| formula | symmetry | case | functional | theoretical maximum gap around the Fermi energy [eV] | theoretical E_LUMO − E_HOMO [eV] | experimental value |
|---|---|---|---|---|---|---|
| M-TaYO₄ | #15 | C at the O position (C_{O}) (3-fold site), C doping level: 12.5% | r2SCAN | 1.286 | 1.286 | undoped TaYO4 (C2/c): band gap = 5.0 eV (transmittance) |